DFT results

In$_3$Ga$_2$AlN$_6$ [P3m1, No. 156] by PBEsol -> lattice constant a 3.339 Å, lattice constant c 16.40 Å, density 6.238 g/cm³, mean distance to the nearest neighbour 2.003 Å
Fe3Pt2Ni3 [P4mm], -1.5% uniaxial strain along [110] by MACE-MPA-0 (machine-learned potential) -> energy relative to the unstrained cell 2.323 meV/atom, uniaxial stress, positive in tension -4.021 GPa
ordered Ta$_{0.5}$Nb$_{0.5}$P [P$\bar{6}$m2, No. 187], +1.5% (0001) biaxial strain by PET-OMat-S (machine-learned potential) -> energy relative to the unstrained cell 7.378 meV/atom, mean in-plane stress, positive in tension 4.806 GPa
ordered W$_{0.5}$Mo$_{0.5}$SSe [Pm, No. 6] by r²SCAN+D3(BJ) -> volume 19.2 Å³/atom
2H-WSSe [P6$_3$mc, No. 186] by HSE06 -> calculated band gap 1.29 eV; vs lab value: WSSe (P3m1): optical gap 1.9 eV (film, 1 layer, 0 K, photoluminescence)
Cs$_2$CuSbF$_6$ [P4/mmm, No. 123], P = 10 GPa by PBE+D3(BJ) -> calculated band gap 0.00 eV
HfSiO$_4$ [P2, No. 3] by HSE06 -> calculated smallest direct gap 6.364 eV
Au [Cmcm, No. 63] by EAM (force field) (remark: doubtful) -> volume 16.8 Å³/atom; vs lab value: Au (Fm-3m): volume 16.88 Å³/atom (293 K, diffraction)
rhombohedral BaTiO$_3$ by vdW-DF-cx -> mean electron mass 0.90 m_e; vs lab value: BaTiO3 (phase not stated): electron mass 10 m_e (smallest effective mass, slightly oxygen-deficient)
FeNiB2 [Amm2], -0.75% uniaxial strain along [100] by PBE -> longest distance from Fe to its first shell of neighbours 2.150 Å, mean transverse strain 0.257 %
Li$_2$AgSn [F$\bar{4}$3m, No. 216], P = 5 GPa by PBEsol -> density of states within about 0.2 eV of the Fermi level 0.241 states/eV per atom, mean Fermi velocity 10.71 10⁵ m/s, Drude plasma energy (mean over directions) 6.886 eV, resistivity times mean free path, ρλ (mean over directions) 11.39 10⁻¹⁶ Ω m²
CoNiGeSi [Pmm2, No. 25], uniaxial strain ε = +2.4% along [001] by PBEsol -> longest distance from Co to its first shell of neighbours 2.940 Å, mean transverse strain -0.772 %
Al3InSb4 [P-43m] by PBE -> lowest optical phonon at the zone centre (negative if imaginary) 51.82 cm⁻¹, birefringence (extraordinary less ordinary index) 0.000
4H-SiC, initial symmetry P63mc by PET-MAD-S 1.6 (machine-learned potential) -> volume 10.4 Å³/atom; vs lab value: SiC (R3m): volume 10.33 Å³/atom (diffraction)
ordered Ta$_{0.25}$Nb$_{0.75}$Si$_{0.75}$Ge$_{0.25}$ [Pm, No. 6], uniaxial strain ε = +1.2% along [001] by r2SCAN -> density of states within about 0.2 eV of the Fermi level 0.379 states/eV per atom, energy relative to the unstrained cell 1.306 meV/atom, uniaxial stress, positive in tension 2.117 GPa
SnMoO$_5$ [P2$_1$/m, No. 11] by LDA (remark: doubtful: the k-points may have missed a band edge, or a crossing of bands) -> mean electron mass 2.74 m_e